Mg2CrN3 (C2/c), using the Mg2WN3 cell parameters by HSE06 => net moment 0.17 μB per atom
CdOsCl6 (R-3) by r2SCAN => density 4.610 g/cm³, mean distance to the nearest neighbour 2.378 Å, lattice constant a 6.168 Å, lattice constant c 16.90 Å, mean distance from the Cl site to its first shell of neighbours 2.337 Å
MgCoNi3O8 (R-3m), -3% isotropic strain within the (11-20) plane by HSE06 => volume 9.6 Å³ per atom
Sb3AsTe3 (R-3m) by SCAN+rVV10 (remark: doubtful) => density of states within about 0.4 eV of the Fermi level 0.192 states/eV per atom
Au3Sn (Fm-3m) by SCAN => energy of formation 0.01 eV per atom
Pb7Si2C3 (P3m1) by WC => density of states within about 0.4 eV of the Fermi level 0.400 states/eV per atom
LaRuGe (P4/nmm) by HSE06 => energy of formation -0.83 eV per atom
MgTi2O4 (Fd-3m), +2.4% uniaxial strain along [111], other dimensions held by PBEsol => calculated band gap 0.00 eV
Fe9Al8In4 (P1), +0.75% isotropic strain within the (100) plane by PBEsol => longest distance from In to its first shell of neighbours 3.323 Å, strain normal to the (100) plane -0.521 %
Tl3SeO4F (I4/mcm), +1.2% [001] uniaxial strain by CHGNet 0.3.0 (machine-learned potential) => volume 20.3 Å³ per atom
Pt2Ag (Cmcm) by SevenNet-0 (machine-learned potential) => energy relative to the I4/mmm order 6.461 meV/atom
PdAl2 (Fm-3m) by PBEsol => bulk modulus 119 GPa
Ni3AuSn2 (P63/mmc), +0.75% isotropic strain within the (0001) plane by r2SCAN => calculated band gap 0.00 eV
PbHfS3 (R-3), [11-20]–[0001] shear strain: +0.75% by HSE06 => calculated smallest direct gap 2.492 eV, energy relative to the unstrained cell 0.094 meV/atom, shear stress 0.158 GPa
La4Ge2SSe (Imma), Imma configuration, 62% heteroatomic pairs by rMS-RPBEl (remark: doubtful) => density of states within about 0.4 eV of the Fermi level 0.354 states/eV per atom
Li8Sn (I4/mmm) by PBEsol => density of states within about 0.2 eV of the Fermi level 0.372 states/eV per atom
PtSn4-type IrSn4, -2% [001] uniaxial strain by OFR2 => calculated band gap 0.00 eV [experiment: unstrained IrSn4 (I41/acd): band gap 0 eV (a metal, no gap)]
BaCuTeO6 (P312) by PBEsol => volume 14.6 Å³ per atom
Nb3Mo3GaGe (R3), using the Nb3Mo3SnGe cell parameters by HISS => calculated band gap 0.00 eV
C6H4ClNO2 (P1), at 2 GPa by LDA => calculated band gap 2.68 eV
TlFeH6 (R-3) by HSE06 (remark: not the ground state) => net moment 0.32 μB per atom
Mo2AlC MAX phase (P63/mmc) by LDA => density of states within about 0.2 eV of the Fermi level 0.501 states/eV per atom
Co2OS (I-42d) by r2SCAN (remark: not the ground state; doubtful) => density of states within about 0.2 eV of the Fermi level 1.033 states/eV per atom
Co3Ni2 (P-3m1) by PBEsol => energy of formation 0.00 eV per atom